First-principles data

[PBEsol] InCu2PSe4 [I-42m, no. 121] (remark: doubtful: the cell is unstable against strain in DFT): C11 = 67.52 GPa, C12 = 63.13 GPa, C13 = 59.86 GPa, C33 = 80.38 GPa, C44 = -85.00 GPa
[optPBE-vdW] TaMnIrAl [F-43m]: lowest ω_opt(Γ) (< 0 if imaginary) = 162.3 cm-1
[r²SCAN] HfZr3Mo4N4 [I4mm] (remark: without LO-TO splitting): top zone-centre optical mode = 561 cm-1
[PET-OMat-S (machine-learned potential)] V2WC2 [R3m, no. 160]: average volume per atom = 10.7 Å³ per atom
[LDA (VWN)] black phosphorus (P), uniaxial strain ε = -2.25% along [100]: calculated band-gap energy = 0.00 eV [lab value: unstrained P (orthorhombic layered black phosphorus, Cmce): band gap 0.3 eV (electrical measurements)]
[MACE-MPA-0 (machine-learned potential)] Ag3In2Ge [P6/mmm, no. 191]: C44 = 11.40 GPa, Poisson's ratio (Voigt–Reuss–Hill average) = 0.359, aggregate compressional wave velocity VP = 3.095 km/s, aggregate shear-wave velocity VS = 1.451 km/s, Debye temperature derived from elastic moduli = 170.9 K
[r2SCAN+D3(BJ)] Na2ZrO3 [C2/c, no. 15]: average volume per atom = 14.7 Å³ per atom
[PBEsol] BaZn3Al4 [P4/mmm, no. 123]: lowest ω_opt(Γ) (< 0 if imaginary) = 82.50 cm-1, basal-plane resistivity due to electron-phonon scattering at room temperature = 9.518 μΩ cm, c-axis resistivity due to electron-phonon scattering at room temperature = 34.71 μΩ cm, electron-phonon coupling strength λ = 0.327, 300 K electron mean free path = 12.67 nm
[SevenNet-l3i5 (machine-learned potential)] SrNi2Al3 [P6/mmm, no. 191]: ΔEf = -0.44 eV per atom
[PBEsol] Ir2Cu [I4/mmm, no. 139]: electrical resistivity at 300 K = 11.7 μΩ cm
[r²SCAN] TaB3 [C2/m, no. 12]: ⟨d⟩ from the Ta site to its 12 NNs = 2.409 Å
[HSE06] Cu2ZnSnSe3Te [Cm, no. 8], biaxially strained by +1.2% in the (001) plane (remark: doubtful): calculated direct band gap = 0.560 eV
[HSE06] CdMg3O4 [P-4m2, no. 115]: calculated band-gap energy = 3.24 eV
[r²SCAN] Rb2HfIBr5 [I4mm, no. 107]: average volume per atom = 36.3 Å³ per atom
[TM] Mg3SnSe4 [Cmmm, no. 65]: average volume per atom = 22.0 Å³ per atom
[HSE06] ZnO [P42/mnm], +2.4% uniaxial strain along [001], other dimensions held: calculated band-gap energy = 2.34 eV [lab value: unstrained ZnO (P63mc): band gap 3.37 eV (300 K)]
[rVV10] Cd3Ga3Te2SeI3 [P31m, no. 157]: average volume per atom = 33.4 Å³ per atom
[SevenNet-l3i5 (machine-learned potential)] Cs2SrCdBi2 [P-4m2] (remark: without LO-TO splitting): top zone-centre optical mode = 106 cm-1
[PBEsol] CdSbI [P21/m, no. 11]: calculated band-gap energy = 0.00 eV
[r²SCAN] Sc2TeS [R-3m]: average DOS within approximately ±0.2 eV of the Fermi level = 0.446 states/eV per atom, average vF = 2.851 10⁵ m/s, isotropically averaged Drude plasma energy = 2.221 eV, intraband plasma energy for polarisation parallel to the basal plane = 2.608 eV, orientation-averaged ρλ product = 34.77 10⁻¹⁶ Ω m², ab-plane ρ × λ = 25.91 10⁻¹⁶ Ω m²
[MS-PBEl] Cs2Na2SeTe [P4mm, no. 99]: average volume per atom = 39.0 Å³ per atom
[r²SCAN] TaAgAl [I4mm, no. 107], with the lattice vectors of TaPtAl: average DOS within approximately ±0.2 eV of the Fermi level = 0.429 states/eV per atom, average vF = 4.685 10⁵ m/s, isotropically averaged Drude plasma energy = 4.259 eV, intraband plasma energy for polarisation parallel to the basal plane = 4.841 eV, Drude plasma energy ħω_p along the c axis = 2.748 eV, orientation-averaged ρλ product = 14.16 10⁻¹⁶ Ω m²
[DD-r2SCANH] Rb2SICl3Br2 [Fmm2]: calculated direct band gap = 3.133 eV
[HSE06] Rh5Au4 [I4/mmm]: calculated band-gap energy = 0.00 eV